DFT results

When Zn4InGaO7 (space group P63/mmc) is calculated with PBE, the lattice parameter a is 3.325 Å, the c lattice constant is 33.30 Å, the density is 5.814 g/cm3 and the average nearest-neighbour interatomic distance is 1.997 Å. When it is measured, a = 3.285, c = 32.906 Å (single crystal, single-crystal XRD). When HfZrTi2O8 (space group Pm, monoclinic) (+3% uniaxial strain along [010]) is calculated with PBEsol, the calculated bandgap is 2.78 eV. We ran PET-OMat-S (machine-learned potential) on MgZnSe2 (space group R-3m, rhombohedral) (+1% uniaxial strain along [0001]) and found that its V/N is 20.3 Å³ per atom. We ran LDA on Mg2GeSiO6 (space group R3, rhombohedral) (remark: doubtful: it includes the strain energy of another functional's geometry) and found that its formation energy is -2.79 eV atom⁻¹. We ran HSE06@PBE on In4S3Se3 (space group P2/m) and found that its calculated minimum vertical band gap is 1.050 eV. When In2PI (space group R3m, rhombohedral) (at 0.5 GPa) is calculated with PBE+D3(BJ), the lattice parameter a is 4.178 Å, the c lattice constant is 25.98 Å, the density is 4.915 g/cm3, the average nearest-neighbour interatomic distance is 2.769 Å, the distance from iodine to the closest atom in its first coordination shell is 3.070 Å and the longest I–neighbour distance in the first coordination sphere is 3.070 Å. We ran PET-OMAD-S (machine-learned potential) on HfZrO4 (space group P-4m2, tetragonal) (+2% uniaxial strain along [100], other dimensions held) and found that its energy relative to the unstrained structure is 4.968 meV atom⁻¹ and its uniaxial normal stress (compression negative) is 7.098 GPa. When ZrSi2C3 (space group I-4m2, tetragonal) is calculated with SCAN, the calculated minimum vertical band gap is 0.537 eV. We ran LDA on cubic WO3 and found that its V/N is 13.3 Å³ per atom. Experimentally, WO3 (P21/c) has a volume of 13.22 Å³/atom (diffraction). We ran TASK on BaSrHfTiO6 (space group Pmm2) and found that its average electron effective mass is 0.78 m₀. When Ag2FeO2F (space group C2/m, monoclinic) is calculated with PBE+U, the maximum local spin moment is 4.260 Bohr magnetons. When beta-quartz SiO2 (+0.75% uniaxial strain along [1-100]) is calculated with PBEsol, the energy relative to the unstrained structure is 0.297 meV atom⁻¹ and the uniaxial normal stress (compression negative) is 0.948 GPa. We ran PBE on monoclinic Na2CO3 (+2.4% biaxial strain in the (100) plane) and found that its average electron effective mass is 0.61 m₀. We ran r2SCAN on La2CoIn5Ga5 (space group I-4m2, tetragonal) (-1% biaxial strain in the (100) plane) and found that its electronic density of states near the Fermi level (within about 0.4 eV) is 0.298 states/eV per atom, its energy relative to the unstrained structure is 1.203 meV atom⁻¹ and its average in-plane normal stress (+ tensile, − compressive) is -0.967 GPa. We ran WC on Sn2WSiO8 (space group R3m) and found that its mh* (harmonic average over directions) is 3.050 m₀. When BO2N (space group Pmm2, orthorhombic) (on the lattice of BC2N) is calculated with LDA, the electronic density of states near the Fermi level (within about 0.2 eV) is 0.194 states/eV per atom and the average Fermi velocity is 3.268 10⁵ m/s.